Calculated properties

| Compound | Space group | System | experiment | Functional | Remark | Result |
|---|---|---|---|---|---|---|
| Pb2SeTe | P4/nmm | - | PbSe0.5Te0.5 (alloy, Fm-3m): band gap 0.3 eV (300 K, optical gap) | r2SCAN+rVV10 | - | calculated minimum direct band gap 0.664 eV |
| B₃Fe₇ | P6₃mc | C dopant on a B site (CB), 1 out of 12 | - | MACE-MPA-0 (machine-learned potential) | - | ΔE_sub 1.0 eV |
| CuIn₂Pd₈(100) | C2/m | 6.7 Å thick layer | - | DFT (PBEsol) | - | DOS within ~0.2 eV of EF 0.717 states/eV per atom |
| BaCaZnIn | F-43m | (110) surface, 5.5 Å film | - | r2SCAN meta-GGA | - | work function φ 2.5 eV |
| Co₄Ni₈Pt(001) | C2/m | 10.2 Å thick layer | - | HSE06 hybrid DFT | - | magnetic moment 1.2 μB/atom |
| Ba2Pd4SbBi3 | C222 | Cd substituting for Pd (site 2 of 3), 1 in 12 | - | MS-B86bl | - | DOS within ~0.4 eV of EF 0.460 states/eV per atom |
| H₄K₃NaS₄ | P1 | - | - | TASK | - | strong-absorption onset (α = 10 μm⁻¹) 7.823 eV; R(589 nm) 3.565 %; real refractive index (589 nm) 1.466; absorption index k at 589 nm 0.000; real refractive index (193 nm) 1.675; absorption index k at 193 nm 0.023 |
| As₂PPd₈(100) | C2/m | 20.2 Å thick layer | - | r2SCAN meta-GGA | - | calculated band gap 0.0 eV |
| O3-sodium cobalt oxide(112̄0) | R3̄m | 4.3 Å thick layer | - | r2SCAN meta-GGA | doubtful: the run may have ended in a false, metastable or unconverged electronic or spin state | surface energy per unit area 1.7 J/m² |
| chalcopyrite ZnSnAs2 | I-42d | - | band gap 0.73 eV (chalcopyrite, 300 K) | evGW@r2SCAN | - | calculated max. energy gap near EF 0.564 eV; calculated E_LUMO − E_HOMO 0.564 eV |
| CSc₆Si₂ | Fm3̄m | Zr dopant on a Sc site (ZrSc), 1 out of 24 | - | r2SCAN meta-GGA | - | ΔE_sub 0.2 eV |
| Heusler Co₂GaTa | - | - | - | HSE06 hybrid DFT | - | magnetic moment 0.5 μB/atom |
| TiTa8 | I4/mmm | (100) surface, 14.7 Å film | - | DFT (PBEsol) | - | surface energy per unit area 2.8 J/m² |
| LiMgPtSb | F-43m | neutral Pt-on-Sb antisite, 32-atom cell | - | LAK | - | DOS within ~0.4 eV of EF 0.188 states/eV per atom |
| thortveitite-type scandium disilicate | - | Ru dopant on a Sc site (RuSc), 1 out of 8 | - | DD-RSH-CAM | - | calculated max. energy gap near EF 5.429 eV; calculated E_LUMO − E_HOMO 5.429 eV; net μ_spin per cell 1 μ_B; maximum local spin moment 0.782 μ_B |
| La₂Sc₃(112̄0) | R3̄m | 6.8 Å thick layer | - | r2SCAN meta-GGA | - | work function φ 2.9 eV |